Simulation summary

| Formula | Space group | Case | Functional | Result | experiment |
|---|---|---|---|---|---|
| La₂Pt₈NiPd | P6/mmm, no. 191 | - | r2SCAN | ΔHf -0.79 eV per atom | - |
| BiNbSe₄ | Pnna, no. 52 | - | HSE06 | calculated lowest direct bandgap 0.221 eV | - |
| CoRuZrSi₂ | F222, no. 22 | - | r2SCAN | DOS near EF (about ±0.4 eV) 0.457 states/eV per atom | - |
| C₁₀H₁₂N₂ | P2₁/c, no. 14 | under 2 GPa pressure | rVV10 | V/N 7.7 Å3/atom | C10H12N2 (P21/c) at ambient pressure: volume 9.28 Å³/atom (298 K, diffraction) |
| brookite TiO₂ | - | - | r2SCAN | calculated band gap Eg 2.68 eV | band gap 3.26 eV (brookite) |
| AgVS₂ | P6₃/mmc, no. 194 | - | rMS-RPBEl | calculated band gap Eg 0.00 eV | - |
| FeB-type TiB | - | under biaxial strain of -2.4% in the (010) plane | PBEsol | V/N 10.0 Å3/atom | unstrained TiB (Pnma): volume 10.67 Å³/atom (diffraction) |
| MoAgCl₆ | R-3, no. 148 | - | PET-OMat-S (machine-learned potential) | bulk elastic modulus 14 GPa | - |